DFT results

Ba2NaReO6 (Fm-3m, #225) by DFT-r2SCAN => volume per atom 14 A^3/atom; vs measured: volume = 14.18 Å³/atom (diffraction)
wurtzite GaAs by WC => volume per atom 23 A^3/atom; vs measured: GaAs (F-43m): volume = 22.59 Å³/atom (diffraction)
wurtzite AlSb (P63mc), -0.75% biaxial strain in the (0001) plane by PBE0 => theoretical energy gap 2.3 eV; vs measured: unstrained AlSb (sphalerite, F-43m): band gap = 1.58 eV (300 K, indirect)
Ti4TaC2N3 (R3m, #160) by PET-MAD-S 1.6 (machine-learned potential) => incompressibility 254 GPa
Ag2Cu2OS (Cmm2, #35) by DFT-PBE => formation enthalpy -0.2 eV per atom
ZrP2S6 (Fdd2), -2.4% biaxial strain in the (100) plane by DFT-PBEsol => longest Zr bond length in the first coordination shell 2.558 Å, out-of-plane strain ε_⊥ for the (100) orientation 3.307 %
rutile ZnF2 (P42/mnm), +0.8% uniaxial strain along [100] by HSE06@PBE => theoretical energy gap 6.1 eV; vs measured: unstrained ZnF2 (P42/mnm): band gap = 7.0 eV
Rb3PBr6 (Fm-3m, #225) by SevenNet-0 (machine-learned potential) => volume per atom 39 A^3/atom